DFT results

Ca4 Ir1 O6 in #167, Rh_Ir center, on 1 of 4 sublattice sites by PET-OMat-S (machine-learned potential) → substitution energy -0.40 eV
Nb1 S4 W1 in #8, vanadium on the niobium site (site 1 of 2), on 1 of 6 sublattice sites by r²SCAN+D3(BJ) → lattice constant a 5.610 Å, lattice constant b 3.239 Å, lattice constant c 24.49 Å, mean distance from the doped site to its 6 nearest neighbours 2.391 Å, change in volume per atom -0.106 %
Fe4PdPt4 in I4/mmm by DFT (r2SCAN) → density 14.46 g/cm³, mean distance from Pd to its 12 nearest neighbours 2.740 Å, mean distance from Pt to its 12 nearest neighbours 2.720 Å
SrGaSi in P-6m2, (11-20) surface, 16.6 Å film by DFT (r2SCAN) → density of states within about 0.2 eV of the Fermi level 0.306 states/eV per atom
Rh2 Sc1 Zr1 in #225 by DFT (PBEsol) → lowest optical phonon at the zone centre (negative if imaginary) 124.3 cm⁻¹
Ag1 Pt7 in #225, neutral Ag_Pt center (next to 12 Pt), 32-atom cell, Pt-rich growth conditions by PET-OMAD-S (machine-learned potential) → formation energy 0.44 eV
Hf1 N6 Ti4 Zr1 in #156, O_N center (site 2 of 6), on 1 of 24 sublattice sites by DFT (PBEsol) → density of states within about 0.4 eV of the Fermi level 0.391 states/eV per atom
Br1 Ca4 Sb1 Te2 in #66 by PET-MAD-S 1.6+D3(BJ) (machine-learned potential) → elastic Debye temperature 264.5 K
(010) Al2 Ga1 N3 surface in #9, thickness t = 14.1 Å by hybrid DFT (HSE06) → theoretical smallest direct gap 3.762 eV; vs measured: Al2 Ga1 N3 (alloy, P63mc): band gap 4.87 eV (film, optical transmittance and reflectance)
B1 F1 S1 in #38, Cl_S center, on 1 of 8 sublattice sites by r²SCAN+rVV10 (remark: doubtful: the moment doesn't fit the electron count, so bands are partly filled on this k-mesh) → theoretical widest gap near the Fermi level 2.464 eV, theoretical gap between filled and empty levels 0.000 eV
(010) Al1 Cd1 Cu1 Te3 surface in #8, thickness t = 4.3 Å by DFT (r2SCAN) → surface energy 0.28 J/m²
bulk Janus 2H-MoSSe, freestanding sheet, 2L by r²SCAN+D3(BJ) → cleavage energy 0.50 J/m²
(10-10) Ge1 Na1 Sb1 surface in #186, thickness t = 3.5 Å by DFT-LDA → ionization energy 4.58 eV
(110) Ga1 Na1 O2 surface in #122, thickness t = 3.7 Å by MS1 (remark: doubtful: it includes the strain energy of another functional's geometry) → surface energy 0.69 J/m²
(100) Fe1 Ru1 Si1 surface in #63, thickness t = 5.7 Å by DFT (r2SCAN) → density of states within about 0.2 eV of the Fermi level 0.707 states/eV per atom, spin polarisation near the Fermi level -9.44 %, largest spin moment on one atom 2.923 μB
Pd7 Ti1 in #139 by DFT (PBEsol) → bulk modulus 203 GPa
C3 Hf1 Nb1 Ta1 in #99, neutral V_Hf center (site 1 of 2), calculated in a cell of 48 atoms by r²SCAN+SOC → density of states within about 0.4 eV of the Fermi level 0.266 states/eV per atom
(100) Au2 Ba1 Ga1 Ge1 surface in #129, thickness t = 4.6 Å by DFT (PBEsol) → work function 3.09 eV
NaTlCdTe2 in C2/m, Bi substituting for Cd, 1 in 6 by DFT (PBEsol) → substitution energy 1.37 eV
As2 Ga3 In4 Sb5 in #1, neutral As_Ga center (next to 6 Sb), calculated in a cell of 28 atoms by DFT (PBEsol) → mean outward shift of the defect site's first shell of neighbours 0.037 Å, largest shift of a host atom 0.092 Å
(101) Cu4 Ni1 surface in #139, thickness t = 9.9 Å by vdW-DF-cx → density of states within about 0.2 eV of the Fermi level 0.608 states/eV per atom
Co1 Ru1 Sc1 Zr1 in #216 by PBEsol+DMFT → largest lasting moment of a d shell in the paramagnet 0.328 μB, largest instantaneous moment of a d shell 1.459 μB
Ag1 Ca1 La1 Pd1 in #6 by optB88-vdW → density of states within about 0.4 eV of the Fermi level 0.705 states/eV per atom
(100) Cd4 Mg1 S3 Te2 surface in #119, thickness t = 8.6 Å by hybrid DFT (HSE06) → theoretical band gap 2.10 eV